formula, space group, system, theory, remark, theoretical band gap [eV], observed
LuGa₂AlO₆, R3, R3 order with 46% unlike pairs, PBE+D3, -, 3.3, -
BSb, -, "2D form, -1% biaxial strain in its plane", DFT-r2SCAN, -, 0.4, -
MoSSe, P6̄m2, -, B3LYP, -, 1.6, "MoSSe (P3m1): band gap = 1.96 eV (film, 1 layer, 13 K, scanning tunnelling spectroscopy)"
Pb3S2Se, Cmcm, -, HSE06@PBE, "doubtful: the cells may differ in a second way, such as a distortion that only some of them made, so their differences needn't come from the stated change", 0.8, -
Mg₂CdZn₃O₆, R3, +1.2% uniaxial strain along [0001], TPSS, -, 1.3, -
ordered In₀.₈Ga₀.₂Bi, R3m, -, DFT (LDA), -, 0.0, -
BaHfS₃, P4mm, -, HSE06@PBE, -, 1.5, -
Cd5SeTe4, I-4, -, DFT-PBEsol, -, 0.6, "Cd5SeTe4 (alloy, F-43m): band gap = 1.43 eV (photoluminescence)"
ordered NbS₀.₅Se₀.₅Te, P3m1, -, DFT-r2SCAN, -, 0.0, -
Ba3Hf2SnO9, P-3m1, -, DFT-PBE, -, 4.3, -
ZnSnPSb, Pmm2, -, r²SCAN+D3(BJ), -, 0.0, -
rhombohedral Sb, R-3m, -1.2% biaxial strain in the (0001) plane, DFT-r2SCAN, -, 0.0, unstrained Sb (amorphous): band gap = 0.1 eV
CsCl-type CsBr, Pm3̄m, "+2.4% biaxial strain in the (110) plane, other dimensions held", GW (G₀W₀@PBE), -, 6.7, unstrained CsBr (Pm-3m): band gap = 7.3 eV
Ga₄B₃P₇, Cm, +3% uniaxial strain along [001], DFT-PBE, -, 0.6, -
ordered W₀.₅Mo₀.₅SSe, P6̄m2, -1% biaxial strain in the (0001) plane, GW (G₀W₀@PBE), -, 1.3, "W0.5Mo0.5SSe (alloy, P63/mmc): optical gap = 1.74 eV (nanostructure, UV-Vis absorbance)"
HfZrSnS₆, P3m1, +2.25% biaxial strain in the (0001) plane, DFT (LDA), -, 0.7, -
Ba₂ZrRuO₆, Fm3̄m, -, DFT-PBE, -, 0.0, -
B2 YZn, -, +2% biaxial strain in the (111) plane, DFT-PBE, -, 0.0, "unstrained YZn (Pm-3m): band gap = 0 eV (a metal, no gap)"
CuAlSi2O6, C2/c, -, DFT-HSE06, -, 4.3, -
D022 TaAl₃, -, -1% uniaxial strain along [110], rev-vdW-DF2, -, 0.0, "unstrained TaAl3 (I4/mmm): band gap = 0 eV (metallic, no gap)"
CdI₂, -, "2D form, +1.6% biaxial strain in its plane", DFT-PBE, -, 2.6, -
Li2TaO2, P-3m1, +4.5% shear strain between [010] and [100], SCAN, -, 0.0, -
BN, -, 2D form, LDA (VWN), -, 4.5, -
MgZnO2, P3m1, -, PBE0, -, 3.9, "Mg0.5Zn0.5O (alloy): band gap = 4.5 eV (film, metastable solid solution)"
TaWSe₄, P6̄m2, on the lattice of TaWS4, rVV10, -, 0.0, -
ordered Sn₀.₅Ge₀.₅O₂, Cmmm, -2% biaxial strain in the (001) plane, HSE06@PBE, -, 2.6, -
BaAg₂ZrTe₄, Cmm2, -, DFT-HSE06, -, 1.9, -
W3MoSe6Te2, Pm, -, DFT-PBE, -, 0.8, -
NbMoN2, Cm, -, DFT-PBEsol, -, 0.0, -
NaFeN, P6₃mc, "+1% biaxial strain in the (10-10) plane, other dimensions held", GW (G₀W₀@LDA), -, 0.5, -
HgZn₂S₂Se, Imm2, -, HSE06@PBE, -, 1.6, -
PbSe, I4/mmm, -, r²SCAN+rVV10, -, 0.6, "PbSe (cubic, Fm-3m): band gap = 0.28 eV"